{"compound": "HfZrSnS6", "space_group": "P3m1, trigonal", "system": "+1.5% biaxial strain in the (0001) plane", "method": "PBE+D3(BJ)", "lattice constant a [Å]": 3.687, "lattice constant c [Å]": 17.15, "density [g/cm³]": 4.779, "mean distance to the nearest neighbour [Å]": 2.570, "shortest distance from Hf to its first shell of neighbours [Å]": 2.555, "longest distance from Hf to its first shell of neighbours [Å]": 2.555}
{"compound": "Ru2Cl3Br3", "space_group": "Amm2, orthorhombic", "method": "rev-vdW-DF2", "lattice constant a [Å]": 5.719, "lattice constant b [Å]": 10.80, "lattice constant c [Å]": 6.249, "density [g/cm³]": 4.718, "mean distance to the nearest neighbour [Å]": 2.416, "shortest distance from Ru to its first shell of neighbours [Å]": 2.373}
{"compound": "W3O8", "space_group": "Cmmm, orthorhombic", "system": "-0.75% biaxial strain in the (001) plane", "method": "DFT-PBE", "lattice constant a [Å]": 6.494, "lattice constant b [Å]": 10.21, "lattice constant c [Å]": 3.815, "density [g/cm³]": 8.919, "mean distance to the nearest neighbour [Å]": 1.914, "shortest distance from W to its first shell of neighbours [Å]": 1.892}
{"compound": "Al2PSb", "space_group": "R3m, rhombohedral", "system": "at 8 GPa", "method": "DFT-r2SCAN", "lattice constant a [Å]": 3.979, "lattice constant c [Å]": 19.68, "density [g/cm³]": 3.817, "mean distance to the nearest neighbour [Å]": 2.381}
{"compound": "ZrTi6PtSi8", "space_group": "Pm, monoclinic", "system": "+0.75% uniaxial strain along [001]", "method": "DFT-r2SCAN", "lattice constant a [Å]": 5.011, "lattice constant b [Å]": 3.673, "lattice constant c [Å]": 13.21, "density [g/cm³]": 5.450, "mean distance to the nearest neighbour [Å]": 2.488, "shortest distance from Si to its first shell of neighbours [Å]": 2.399}
{"compound": "diamond-cubic Ge", "space_group": "Fd-3m", "method": "DFT-PBE", "lattice constant a [Å]": 5.761, "density [g/cm³]": 5.046, "mean distance to the nearest neighbour [Å]": 2.495, "experimental value": "a = 5.658 Å (diamond, table headed low temperature), density 5.32 g/cm³ (α)"}
{"compound": "Li2ScTa", "space_group": "Pmm2, orthorhombic", "system": "-0.75% uniaxial strain along [100]", "method": "DFT (LDA)", "lattice constant a [Å]": 2.697, "lattice constant b [Å]": 5.228, "lattice constant c [Å]": 5.030, "density [g/cm³]": 5.614, "mean distance to the nearest neighbour [Å]": 2.697, "shortest distance from Ta to its first shell of neighbours [Å]": 2.697}
{"compound": "MnFePtNi", "space_group": "Pmmm", "system": "+2% biaxial strain in the (100) plane", "method": "DFT-PBEsol", "remark": "not the ground state", "lattice constant a [Å]": 3.545, "lattice constant b [Å]": 3.701, "lattice constant c [Å]": 3.746, "density [g/cm³]": 12.32, "mean distance to the nearest neighbour [Å]": 2.562, "shortest distance from Fe to its first shell of neighbours [Å]": 2.562}
{"compound": "KW3O9", "space_group": "P6mm", "system": "+2.4% uniaxial strain along [0001]", "method": "DFT-PBE", "lattice constant a [Å]": 7.452, "lattice constant c [Å]": 3.940, "density [g/cm³]": 6.438, "mean distance to the nearest neighbour [Å]": 2.041, "shortest distance from W to its first shell of neighbours [Å]": 1.929, "longest distance from W to its first shell of neighbours [Å]": 1.976}
{"compound": "GaAl2N3", "space_group": "P3m1, trigonal", "system": "+0.5% biaxial strain in the (0001) plane", "method": "DFT-PBEsol", "lattice constant a [Å]": 3.151, "lattice constant c [Å]": 15.12, "density [g/cm³]": 4.230, "mean distance to the nearest neighbour [Å]": 1.909, "shortest distance from Al to its first shell of neighbours [Å]": 1.900, "longest distance from Al to its first shell of neighbours [Å]": 1.909}
{"compound": "CuS2", "space_group": "Cmcm, orthorhombic", "system": "at 20 GPa", "method": "rev-vdW-DF2", "lattice constant a [Å]": 3.342, "lattice constant b [Å]": 10.22, "lattice constant c [Å]": 4.614, "density [g/cm³]": 5.380, "mean distance to the nearest neighbour [Å]": 2.272, "mean distance from the S site to its 4 nearest neighbours [Å]": 2.298, "experimental value": "CuS2 (pyrite type, Pa-3) at ambient pressure: density 4.24 g/cm³"}
{"compound": "Ta2NbAl9", "space_group": "Fmmm, orthorhombic", "system": "+0.8% uniaxial strain along [001]", "method": "DFT-PBE", "lattice constant a [Å]": 5.452, "lattice constant b [Å]": 8.581, "lattice constant c [Å]": 16.50, "density [g/cm³]": 6.003, "mean distance to the nearest neighbour [Å]": 2.726, "shortest distance from Ta to its first shell of neighbours [Å]": 2.726}
{"compound": "delafossite PrCuO2", "method": "DFT-PBE", "lattice constant a [Å]": 3.746, "lattice constant c [Å]": 17.13, "density [g/cm³]": 5.657, "mean distance to the nearest neighbour [Å]": 1.966, "shortest distance from O to its first shell of neighbours [Å]": 1.823, "longest distance from O to its first shell of neighbours [Å]": 1.823, "experimental value": "a = 3.75, c = 17.09 Å (diffraction)"}
{"compound": "SrAl2HfO6", "space_group": "P4/mmm, tetragonal", "method": "DFT-PBEsol", "lattice constant a [Å]": 3.673, "lattice constant c [Å]": 7.360, "density [g/cm³]": 6.957, "mean distance to the nearest neighbour [Å]": 1.973}
{"compound": "MgZnO2", "space_group": "R3m", "system": "+2.4% uniaxial strain along [11-20]", "method": "DFT-PBE", "lattice constant a [Å]": 3.259, "lattice constant c [Å]": 15.84, "density [g/cm³]": 4.087, "mean distance to the nearest neighbour [Å]": 1.993, "shortest distance from Zn to its first shell of neighbours [Å]": 2.003, "longest distance from Zn to its first shell of neighbours [Å]": 2.020}
{"compound": "AuInSn", "space_group": "Amm2, orthorhombic", "system": "-1% uniaxial strain along [001]", "method": "DFT-r2SCAN", "lattice constant a [Å]": 4.739, "lattice constant b [Å]": 9.314, "lattice constant c [Å]": 13.26, "density [g/cm³]": 9.772, "mean distance to the nearest neighbour [Å]": 2.849, "shortest distance from Au to its first shell of neighbours [Å]": 2.835}
{"compound": "Ba3Hf3Al2", "space_group": "P-4m2", "system": "at 6 GPa", "method": "DFT-PBEsol", "lattice constant a [Å]": 4.685, "lattice constant c [Å]": 8.950, "density [g/cm³]": 8.467, "mean distance to the nearest neighbour [Å]": 3.137, "shortest distance from Hf to its first shell of neighbours [Å]": 3.035, "longest distance from Hf to its first shell of neighbours [Å]": 3.312}
{"compound": "Ni4GeSi3", "space_group": "Pm, monoclinic", "method": "DFT-PBE", "lattice constant a [Å]": 5.250, "lattice constant b [Å]": 3.375, "lattice constant c [Å]": 5.693, "density [g/cm³]": 6.449, "mean distance to the nearest neighbour [Å]": 2.304, "β of the conventional cell [°]": 90.05}
{"compound": "TaNb4N5", "space_group": "Cm, monoclinic", "method": "DFT-r2SCAN", "lattice constant a [Å]": 7.699, "lattice constant b [Å]": 2.950, "lattice constant c [Å]": 10.04, "density [g/cm³]": 9.527, "mean distance to the nearest neighbour [Å]": 2.225, "β of the conventional cell [°]": 107.8}
{"compound": "cubic perovskite LiBaF3", "method": "DFT-PBEsol", "lattice constant a [Å]": 3.955, "density [g/cm³]": 5.403, "mean distance to the nearest neighbour [Å]": 2.141, "experimental value": "a = 3.996 Å (inverse cubic perovskite, X-ray powder diffraction), density 5.24 g/cm³ (single crystal)"}
{"compound": "NaLi7O4", "space_group": "Cm", "system": "+0.5% biaxial strain in the (010) plane", "method": "DFT-PBEsol", "lattice constant a [Å]": 11.40, "lattice constant b [Å]": 3.289, "lattice constant c [Å]": 5.826, "density [g/cm³]": 2.095, "mean distance to the nearest neighbour [Å]": 1.950, "shortest distance from O to its first shell of neighbours [Å]": 1.873}
{"compound": "PtNiGeSi", "space_group": "P21/m", "method": "DFT-PBE", "lattice constant a [Å]": 5.375, "lattice constant b [Å]": 3.575, "lattice constant c [Å]": 6.093, "density [g/cm³]": 10.05, "mean distance to the nearest neighbour [Å]": 2.387, "β of the conventional cell [°]": 90.03}
{"compound": "SrSc2HfO6", "space_group": "Imm2, orthorhombic", "system": "-1.5% biaxial strain in the (001) plane", "method": "DFT-PBEsol", "lattice constant a [Å]": 5.667, "lattice constant b [Å]": 7.813, "lattice constant c [Å]": 5.537, "density [g/cm³]": 6.123, "mean distance to the nearest neighbour [Å]": 2.055, "shortest distance from Hf to its first shell of neighbours [Å]": 2.025}
{"compound": "LiMgGa2Ge2", "space_group": "P3m1, trigonal", "method": "DFT-PBEsol", "lattice constant a [Å]": 4.386, "lattice constant c [Å]": 6.547, "density [g/cm³]": 4.810, "mean distance to the nearest neighbour [Å]": 2.687}
{"compound": "Pt3Cu", "space_group": "Pmmm, orthorhombic", "method": "DFT-PBE", "lattice constant a [Å]": 2.764, "lattice constant b [Å]": 3.907, "lattice constant c [Å]": 5.483, "density [g/cm³]": 18.19, "mean distance to the nearest neighbour [Å]": 2.709, "shortest distance from Pt to its first shell of neighbours [Å]": 2.676}
{"compound": "GaVS4", "space_group": "Cmcm, orthorhombic", "system": "-0.8% biaxial strain in the (001) plane", "method": "DFT-PBEsol", "lattice constant a [Å]": 6.775, "lattice constant b [Å]": 9.934, "lattice constant c [Å]": 7.122, "density [g/cm³]": 3.449, "mean distance to the nearest neighbour [Å]": 2.178, "shortest distance from V to its first shell of neighbours [Å]": 2.076}
{"compound": "BiSb5Se2Te7", "system": "nanosheet", "method": "DFT-r2SCAN", "lattice constant a [Å]": 4.253, "lattice constant b [Å]": 22.16, "mean distance to the nearest neighbour [Å]": 2.963, "height between the outermost atoms [Å]": 7.503}
{"compound": "CdZnSSe", "space_group": "P3m1, trigonal", "system": "-3% biaxial strain in the (0001) plane", "method": "DFT-PBEsol", "lattice constant a [Å]": 3.895, "lattice constant c [Å]": 20.63, "density [g/cm³]": 5.307, "mean distance to the nearest neighbour [Å]": 2.432, "shortest distance from Zn to its first shell of neighbours [Å]": 2.317, "longest distance from Zn to its first shell of neighbours [Å]": 2.424}
{"compound": "Cd2InFeO5", "space_group": "P6_3/mmc, hexagonal", "method": "PBE+U", "lattice constant a [Å]": 3.486, "lattice constant c [Å]": 24.49}
{"compound": "CoCuSi2", "space_group": "Pmc21", "system": "+0.75% biaxial strain in the (001) plane", "method": "DFT-PBEsol", "lattice constant a [Å]": 3.348, "lattice constant b [Å]": 5.699, "lattice constant c [Å]": 5.150, "density [g/cm³]": 6.038, "mean distance to the nearest neighbour [Å]": 2.281, "shortest distance from Co to its first shell of neighbours [Å]": 2.245}
{"compound": "SrCaTi2O6", "space_group": "P4mm, tetragonal", "method": "DFT-PBEsol", "lattice constant a [Å]": 3.857, "lattice constant c [Å]": 7.839, "density [g/cm³]": 4.550, "mean distance to the nearest neighbour [Å]": 2.025}
{"compound": "Ti4FeS8", "space_group": "C2/m", "system": "at 10 GPa", "method": "DFT-r2SCAN", "lattice constant a [Å]": 10.71, "lattice constant b [Å]": 6.592, "lattice constant c [Å]": 7.759, "density [g/cm³]": 4.180, "mean distance to the nearest neighbour [Å]": 2.294, "shortest distance from Ti to its first shell of neighbours [Å]": 2.343}